Calculated properties

* Ti6PdAs2 in #189: DFT-PBEsol mean atomic volume 16 Å³/atom
* Rb6OTe2 in P-3m1: DFT-r2SCAN mean atomic volume 37 Å³/atom
* CsGaSe2 in #15: DFT-PBEsol mean atomic volume 33 Å³/atom
* Ga2O3 in #60, +2% strain applied along the [001] axis: MACE-MPA-0 (machine-learned potential) mean atomic volume 10 Å³/atom [observed: unstrained Ga2O3 (C2/m): volume 10.44 Å³/atom (273 K, diffraction)]
* ordered GaP0.5As0.5 in #11: PET-OMAD-S (machine-learned potential) mean atomic volume 22 Å³/atom
* TaW2Ti in #12: DFT-PBEsol mean atomic volume 16 Å³/atom
* InB5P4As2 in #156: DFT-r2SCAN mean atomic volume 15 Å³/atom
* zinc-blende InSb in F-43m, +1.5% biaxial strain in the (111) plane: PET-OMat-S (machine-learned potential) mean atomic volume 37 Å³/atom [observed: unstrained InSb (F-43m): volume 33.85 Å³/atom (diffraction)]
* ordered Si1.5Ge0.5C3 in #8, (100) plane strained biaxially by +0.75%: PET-MAD-S 1.6 (machine-learned potential) mean atomic volume 10 Å³/atom
* RuPtAgAl3 in #38: DFT-r2SCAN mean atomic volume 15 Å³/atom
* SrCa5P3At3 in #8: DFT-PBEsol mean atomic volume 31 Å³/atom
* CsNaOsO4 in #82, (100) plane strained biaxially by -0.5%: PET-OMat-S (machine-learned potential) mean atomic volume 24 Å³/atom
* SrAg4Zn in #187: DFT-r2SCAN mean atomic volume 21 Å³/atom
* ordered Mg0.6Zn0.4S0.4Se0.2Te0.4 in #8: DFT-PBEsol mean atomic volume 25 Å³/atom
* LaY3Pd4O10 in #6, (001) plane strained biaxially by +1.2%: DFT-PBEsol mean atomic volume 13 Å³/atom
* Sr3Sc2Cu2O5Se2 in #139: DFT-HSE06 mean atomic volume 16 Å³/atom